Crystal  Space group  Method  Remark  Top optical phonon [cm-1]  expt.
Nb₂Gd₄Na₂K₂O₁₃  C2/c  r²SCAN  without LO-TO splitting  812  -
ZnTiF₆ (zinc titanium fluoride)  Fm-3m  r²SCAN  has imaginary modes; without LO-TO splitting  682  -
Bi2Fe2Ga2O9  Pbam  r2SCAN+U  has imaginary modes; without LO-TO splitting  867  -
ZrFe₄P₂ (zirconium iron phosphide)  P4₂/mnm  r²SCAN  without LO-TO splitting  412  -
ScIrO₄ (scandium iridium oxide)  P2₁/c  PBEsol+U  without LO-TO splitting  707  -
Hf7TiO16  P1  r²SCAN  without LO-TO splitting  752  -
SrSn2Cl6·5H2O  C2/c  r2SCAN+rVV10  without LO-TO splitting  3677  -
VRe₂O₉ (vanadium rhenium oxide)  Cmc2₁  r2SCAN+U+rVV10  without LO-TO splitting  1081  -
SrAl₁₂O₁₉ (strontium aluminum oxide)  P6₃/mmc  r²SCAN  has imaginary modes; without LO-TO splitting  887  -
CaB₆ (calcium boride)  Pm-3m  r²SCAN  without LO-TO splitting  1282  highest zone-centre phonon = 1279 cm⁻¹ (powder, Raman at ambient pressure)
åkermanite-type CoBa₂Ge₂O₇  -  r2SCAN+U  without LO-TO splitting  838  -
Cs₃Zr₂I₉ (cesium zirconium iodide)  P6₃/mmc  r2SCAN+rVV10  without LO-TO splitting  226  -
CaBi₂F₁₁ (calcium bismuth fluoride)  Ibam  r²SCAN  has imaginary modes; without LO-TO splitting  536  -
ordered Mg₀.₇₅Hg₀.₂₅Te  P-43m  r2SCAN+rVV10  without LO-TO splitting  270  -
ordered Sn₀.₁₂₅Ge₀.₈₇₅  P-43m  r²SCAN  without LO-TO splitting  275  Sn0.125Ge0.875 (alloy, diamond cubic, biaxially strained, Fd-3m): highest zone-centre phonon = 291.1 cm⁻¹ (film, 300 K, Raman spectroscopy)
La3Rh4Ge4  Immm  r²SCAN  has imaginary modes; without LO-TO splitting  248  -